At the CAM-B3LYP level, rhombohedral Sn2Na3ClF6 in R-3c, no. 167 (on the r2SCAN structure) shows a theoretical band gap of 7.14 eV. Experiment gives Sn2Na3ClF6 (R-3c) a band gap of 3.88 eV (UV-vis-NIR diffuse reflectance).
At the vdW-DF2 level, greenockite (CdS) shows a theoretical band gap of 0.70 eV. When it is measured, the band gap is 2.4 eV (295 K).
At the G0W0 from HSE06 level, trigonal Te (on the r2SCAN+rVV10 structure) shows a theoretical band gap of 0.64 eV. Experiment gives it a band gap of 0.33 eV.
At the rev-vdW-DF2 level, CaTi2O4-type Cr2MgO4 shows a theoretical band gap of 1.45 eV. When Cr2MgO4 (Fd-3m) is measured, the band gap is 3.1 eV (nanostructure).
According to r2SCANh, monoclinic ErCl3 in C2/m, no. 12 (remark: 4f levels left out) has a theoretical band gap of 6.27 eV.
According to r2SCAN+D4, orthorhombic Fe2MgO4 in Imma, no. 74 has a theoretical band gap of 0.74 eV.
According to QSGW with the vertex, c-BAs (on the r2SCAN structure) has a theoretical band gap of 2.14 eV. Experiment gives BAs (F-43m) a band gap of 1.82 eV (zincblende).
At the evGW0 level, KNb3O8 in Cmcm (on the r2SCAN structure) shows a theoretical band gap of 4.88 eV. Measurements on it find an optical gap of 3.06 eV (solid-state synthesis, photocatalyst powder).
According to DD-RSH-CAM with spin-orbit coupling, inverse spinel In2MgS4 in Imma, no. 74 (on the r2SCAN structure) has a theoretical band gap of 2.38 eV.
At the PBE0 level, orthorhombic GaLiO2 in Pna2_1, no. 33 shows a theoretical band gap of 5.81 eV. In the lab, GaLiO2 (Pna21) shows a band gap of 5.6 eV (orthorhombic).
At the HSE06 level, Li2ZnSnSe4 in Pc (on the r2SCAN structure) shows a theoretical band gap of 2.58 eV. Measurements on it find a band gap of 2.0 eV (powder, diffuse reflectance).
According to mTASK, hexagonal La2O2S (on the r2SCAN structure) has a theoretical band gap of 4.77 eV.
At the G0W0 from r2SCAN level, spinel Sn3N4 in Fd-3m, no. 227 (on the r2SCAN structure) shows a theoretical band gap of 1.63 eV. When Sn3N4 (Fd-3m) is measured, the band gap is 1.6 eV (γ, spinel, direct, approximate).
According to r2SCAN0, beta-CrK2O4 has a theoretical band gap of 5.73 eV.
According to HSEsol, orthorhombic CoHoO3 (remark: 4f levels left out) has a theoretical band gap of 3.13 eV.
At the DD-r2SCANH with spin-orbit coupling level, K3NaSn3Se8 in P4/nbm (on the r2SCAN+rVV10 structure) shows a theoretical band gap of 2.85 eV. Experiment gives K3NaSn3Se8 (tetragonal) a band gap of 2.2 eV.